Calculated properties

DFT-r2SCAN gives rhombohedral Zr2Ir3Cd2 in R-3m an E_f of -0.59 eV/atom.

r2SCAN+D3(BJ)-ATM gives tetragonal Ca3MgRh4N4 in I4/mmm an E_f of -0.62 eV/atom.

In experiments on Sc2O2S (hexagonal, P63/mmc), the formation enthalpy is -1828 kJ/mol (298 K). vdW-DF-cx gives trigonal Sc2O2S (scandium oxysulfide) in P-3m1 an E_f of -3.37 eV/atom.

SevenNet-0 (machine-learned potential) predicts that monoclinic WAuSe4 in P2/m (remark: doubtful: it relaxed to a cell whose proportions differ from the given one's by over 8%) has an E_f of -0.23 eV/atom.

BEEF-vdW predicts that rhombohedral CdZnTe2 in R3m has an E_f of -0.45 eV/atom.

HSE06+D3(BJ) gives trigonal SbSBr (antimony sulfobromide) in P3m1 (remark: doubtful: it includes the strain energy of another functional's geometry) an E_f of -0.51 eV/atom.

PET-OMat-S (machine-learned potential) predicts that Na3As-type lithium phosphide has an E_f of -0.72 eV/atom.

SCAN+rVV10 gives cubic LiZrRuBi in F-43m an E_f of -0.53 eV/atom.

rVV10 predicts that InGa2AlSb4 in Pmm2 (remark: doubtful: it includes the strain energy of another functional's geometry) has an E_f of -0.11 eV/atom.

Experiment gives SrSi (Cmcm) a formation enthalpy of -103.4 kJ/mol (powder, 298 K, Knudsen effusion mass spectrometry and weight loss). PBEsol+SOC gives orthorhombic SrSi (strontium monosilicide) in Pnma (remark: doubtful: it includes the strain energy of another functional's geometry) an E_f of -0.50 eV/atom.

PET-MAD-S 1.6 (machine-learned potential) predicts that orthorhombic CsNaMg2AsP in Imm2 has an E_f of -0.76 eV/atom.

DFT (LDA) gives rhombohedral ScCa2BiO6 in R3 an E_f of -2.67 eV/atom.

DFT-PBEsol gives SrAuZn2Ga in I4mm an E_f of -0.44 eV/atom.

DFT-PBEsol predicts that tetragonal AgLa2Y in P4mm has an E_f of -0.12 eV/atom.

DFT-HSE06 predicts that orthorhombic In2S2Se in Imm2 (remark: doubtful: it includes the strain energy of another functional's geometry) has an E_f of -0.63 eV/atom.

r2SCAN+D4 gives rhombohedral Bi3AlTe6 in R3m (remark: doubtful: it includes the strain energy of another functional's geometry) an E_f of -0.29 eV/atom.